Calculated properties

Task: estimate the MACE-MPA-0 (machine-learned potential) result for Ga2Al4N3As3 [P3m1].
Answer: B0 91 GPa

Q: What does optB88-vdW give for α-Li2O?
A: The B0 is 83 GPa.
In experiments on it, the bulk modulus is 75 GPa (antifluorite (alpha), powder XRD under pressure).